We ran r2SCAN on Cu₂Pd₅Ti (space group I4/mmm) and found that its volume is 14.0 Å³ per atom.
When WB (space group P21/m) is calculated with r2SCAN, the volume is 10.4 Å³ per atom. Measurements on WB (I41/amd) find a volume of 10.27 Å³/atom (diffraction).
When Co₃Cu₄Ni (space group Fmm2) is calculated with PET-OMat-S (machine-learned potential), the volume is 11.4 Å³ per atom.
We ran MACE-MPA-0 (machine-learned potential) on B₂Ga₃P₃Sb₂ (space group R3m) and found that its volume is 19.7 Å³ per atom.
We ran r2SCAN on OsV (space group Pm3̄m) and found that its volume is 13.5 Å³ per atom.
When vacancy-ordered double perovskite Cl₆Cs₂Zr is calculated with PBEsol, the volume is 30.8 Å³ per atom. Experimentally, Cl6Cs2Zr (Fm-3m) has a volume of 31.50 Å³/atom (diffraction).
When HfZn₄Zr (space group Immm) is calculated with PET-OMAD-S (machine-learned potential), the volume is 16.3 Å³ per atom.
We ran PET-OMat-S (machine-learned potential) on P₆Pt₄Sr (space group C2/c) and found that its volume is 17.7 Å³ per atom.
When AuCaSr₂ (space group Pnma) is calculated with PBEsol, the volume is 36.4 Å³ per atom.
We ran r2SCAN on Al₁₂AuPtSr₂ (space group I4/mmm) and found that its volume is 20.2 Å³ per atom.
When Ag₃Au₃In₄Pd₃Sn₂ (space group R3) is calculated with HSE06, the volume is 20.2 Å³ per atom.
When BeCdHg₂Te₄ (space group I4̄2m) is calculated with HSE06, the volume is 31.5 Å³ per atom.
When MoRh₆Ti₈W (space group I4/mmm) is calculated with PET-MAD-S 1.6 (machine-learned potential), the volume is 15.1 Å³ per atom.
We ran LDA on alpha-PbO2-type GeO₂ and found that its volume is 9.1 Å³ per atom. As measured, GeO2 (P42/mnm) has a volume of 9.20 Å³/atom (diffraction).
We ran rev-vdW-DF2 on PtS₂Se₄Sn₂ (space group C2/m) and found that its volume is 23.6 Å³ per atom.
When HfTiTaPd (space group P4mm) is calculated with MACE-MPA-0 (machine-learned potential), the volume is 17.8 Å³ per atom.
We ran PET-OMAD-S (machine-learned potential) on AlMo₂W (space group P4₂/mmc) and found that its volume is 15.0 Å³ per atom.
We ran PET-OMAD-S (machine-learned potential) on Ge₄Nb₄TaTi (space group P4/m) and found that its volume is 16.2 Å³ per atom.
When MoO₅Zr (space group C2/c) is calculated with r2SCAN, the volume is 16.5 Å³ per atom.
We ran MACE-MPA-0 (machine-learned potential) on Ti3GaO6 (space group R3) and found that its volume is 10.6 Å³ per atom.
When Fe₆NiPdPt₂ (space group P4mm) is calculated with PET-OMat-S (machine-learned potential), the volume is 13.0 Å³ per atom.
We ran PBEsol on perovskite CaNbO₃ and found that its volume is 12.1 Å³ per atom.
We ran PET-OMat-S (machine-learned potential) on C₈Hf₅Ti₃ (space group C2/m) and found that its volume is 12.4 Å³ per atom.
We ran PBEsol on Cr₂SbTe₆ (space group P3̄1m) (remark: not the ground state) and found that its volume is 26.6 Å³ per atom.
When CdIn4Sn4 (space group Cm) is calculated with r2SCAN, the volume is 26.5 Å³ per atom.
When CN₄Si₃ (space group Pm) is calculated with r2SCAN, the volume is 10.6 Å³ per atom.
We ran r2SCAN+D3(BJ) on TaMo3Se2S4Te2 (space group Cm) and found that its volume is 20.9 Å³ per atom.
When Ca₆SSe₃Te₂ (space group C2/m) is calculated with r2SCAN, the volume is 27.9 Å³ per atom.
We ran HISS on Pd2Pt6In (space group Imm2) and found that its volume is 15.3 Å³ per atom.
We ran PET-MAD-S 1.6 (machine-learned potential) on Bi₂CuPt (space group P3̄m1) and found that its volume is 22.2 Å³ per atom.
When AcClO (space group P4/nmm) is calculated with r2SCAN, the volume is 21.5 Å³ per atom. As measured, it has a volume of 21.31 Å³/atom (diffraction).
We ran PET-OMAD-S (machine-learned potential) on Sn4Hf3ZrS12 (space group Pm) and found that its volume is 22.9 Å³ per atom.